Computed values

[HSE06] CrNaSe₂, (11-20)-oriented film, with a thickness of about 8 Å, orientation given in the ordered crystal's own axes: maximum spin magnetic moment on a single atom = 3.260 Bohr magnetons
[GGA-PBE] LiNiO₂ in C2/m, (100)-oriented surface, 9.6-Å-thick slab: maximum spin magnetic moment on a single atom = 0.724 Bohr magnetons
[HSE06] CrMn₂O₆, two-dimensional crystal: maximum spin magnetic moment on a single atom = 3.096 Bohr magnetons
[HSE06] CdHgTe2 in R3m, neutral Hg vacancy, 28-atom cell: maximum spin magnetic moment on a single atom = 0.166 Bohr magnetons
[PBEsol+U] CrSnO4 in Cmmm, (100) surface, 9.8 Å film: maximum spin magnetic moment on a single atom = 2.554 Bohr magnetons
[GGA-PBE] CoO₄SiZn in Imma: maximum spin magnetic moment on a single atom = 2.659 Bohr magnetons
[GGA-PBE] alpha-MnO₄S: maximum spin magnetic moment on a single atom = 4.517 Bohr magnetons [expt.: ordered moment 4.8 μB (for Mn, at 4.2 K, by neutron diffraction, on a polycrystal)]
[GGA-PBEsol] β-Cl₃CrCs, (010)-oriented surface, 10.7-Å-thick slab (remark: not the ground state): maximum spin magnetic moment on a single atom = 3.400 Bohr magnetons
[BLYP] NiZn, (110) film, about 8 Å thick, with Pt for the outermost Zn: maximum spin magnetic moment on a single atom = 0.172 Bohr magnetons
[HSE06] Ca₂Co₂O₅ in Pbam: maximum spin magnetic moment on a single atom = 1.728 Bohr magnetons
[GGA-PBE] Al₂CoCu in P4/mmm, (110)-oriented surface, 6.1-Å-thick slab (remark: doubtful): maximum spin magnetic moment on a single atom = 0.332 Bohr magnetons
[r2SCAN+rVV10] stannite CoCu₂S₄Sn: maximum spin magnetic moment on a single atom = 2.247 Bohr magnetons
[GGA-PBE] NbO₅Sb in Cc, point defect V(Nb)⁰, periodic cell with 28 atoms (remark: doubtful): maximum spin magnetic moment on a single atom = 1.201 Bohr magnetons
[HSE06] CrGeTe₃ in R-3, two-dimensional crystal, 1-layer slab: maximum spin magnetic moment on a single atom = 3.341 Bohr magnetons
[LDA] CuF₄Na₂ in P2₁/c: maximum spin magnetic moment on a single atom = 0.692 Bohr magnetons
[vdW-DF-cx] LiCrSSe in R3m: maximum spin magnetic moment on a single atom = 2.924 Bohr magnetons
[r²SCAN] Hf₂O₈TiV in Pm: maximum spin magnetic moment on a single atom = 0.728 Bohr magnetons
[r²SCAN] GaN in I-4m2, point defect Ge(N), -2.4% (001) epitaxial strain, dopant fraction 1/16: maximum spin magnetic moment on a single atom = 0.140 Bohr magnetons
[HSE06] Fe2O3 in R-3c, (10-11) surface, 7.8 Å film: maximum spin magnetic moment on a single atom = 2.478 Bohr magnetons
[PBE+rVV10L+U] Cr2Br3Cl3, sheet: maximum spin magnetic moment on a single atom = 3.028 Bohr magnetons
[WC] CdCl2-type Cl₂Ni, two-dimensional crystal, N = 3 layers: maximum spin magnetic moment on a single atom = 1.458 Bohr magnetons
[GGA-PBE] GeN₈Si₅ in Pm, point defect V(N)⁰ (site 2 of 8), periodic cell with 28 atoms: maximum spin magnetic moment on a single atom = 0.152 Bohr magnetons
[r2SCAN+rVV10] MnZnCl4 in C2/m, sheet, 2 layers: maximum spin magnetic moment on a single atom = 4.459 Bohr magnetons
[GGA-PBE] CdI₂, point defect Al(Cd) in a sheet, 14.3% Al-doped, at an in-plane biaxial strain of +2.25%: maximum spin magnetic moment on a single atom = 0.243 Bohr magnetons
[AM05] CsKMnH6 in F-43m: maximum spin magnetic moment on a single atom = 3.067 Bohr magnetons
[GGA-PBE] Cd4MnTe5 in I-4: maximum spin magnetic moment on a single atom = 4.060 Bohr magnetons
[WC] Ba₃NiO₉Ta₂ in P-3m1: maximum spin magnetic moment on a single atom = 1.596 Bohr magnetons
[GGA-PBE] Ba₂MnO₃ in C2/c, (001)-oriented surface, 6.3-Å-thick slab (remark: not the ground state): maximum spin magnetic moment on a single atom = 3.539 Bohr magnetons
[PBEsol+U] MnS in R-3m: maximum spin magnetic moment on a single atom = 4.449 Bohr magnetons [expt.: MnS (Fm-3m): ordered moment 4.54 μB (for Mn, at 4.2 K, by neutron diffraction)]
[vdW-DF2] Cs2ReCl6 in Fm-3m: maximum spin magnetic moment on a single atom = 2.235 Bohr magnetons
[GGA-PBE] InGaZnO4 in R3m, Cd substituting for Ga, 1 in 4: maximum spin magnetic moment on a single atom = 0.238 Bohr magnetons
[mBJ] InN₂Sc in R-3m, point defect V(In)⁰, periodic cell with 28 atoms: maximum spin magnetic moment on a single atom = 0.382 Bohr magnetons